Computed values

IrBeAl in P4/nmm by r2SCAN meta-GGA => volume 12 Å^3/atom
MgMo₂CH₄ in P3̄m1, #164 by r2SCAN meta-GGA => volume 8 Å^3/atom
AcB₆ in P6/mmm, #191 by r2SCAN meta-GGA => volume 13 Å^3/atom
Cs₂AuF in Cmcm, #63 by r²SCAN+rVV10 => volume 33 Å^3/atom
Li₃VS₄ in I4̄2m, #121 by r²SCAN+rVV10 => volume 20 Å^3/atom
LaPd₂SiP in I4mm, #107 by optB86b-vdW => volume 18 Å^3/atom
LuOsB₄ in Cmmm, #65 by r2SCAN meta-GGA => volume 10 Å^3/atom
LiSbSe₂ in C2/c, #15 by r2SCAN meta-GGA => volume 24 Å^3/atom
Th₃CSb in Cmcm, #63 by r2SCAN meta-GGA => volume 26 Å^3/atom
CsRbCl₂F₂ in I4mm, #107 by r²SCAN+rVV10 => volume 26 Å^3/atom
L21 LaCu₂In by r2SCAN meta-GGA => volume 20 Å^3/atom [measured: volume = 20.04 Å³/atom (diffraction)]
wurtzite GaN in P6₃mc, #186 by HSE06 hybrid DFT => volume 11 Å^3/atom [measured: volume = 11.52 Å³/atom (diffraction)]
TaSeS in P3m1, #156 by vdW-DF3-opt2 => volume 20 Å^3/atom
CuPt-ordered In₂SbAs by r²SCAN+rVV10 => volume 31 Å^3/atom
BaAuSn₃ in I4mm, #107 by r2SCAN meta-GGA => volume 29 Å^3/atom [measured: volume = 27.75 Å³/atom (293 K, diffraction)]
LiNbO3-type LiTaO₃ by DFT (PBEsol) => volume 10 Å^3/atom [measured: volume = 10.56 Å³/atom (diffraction)]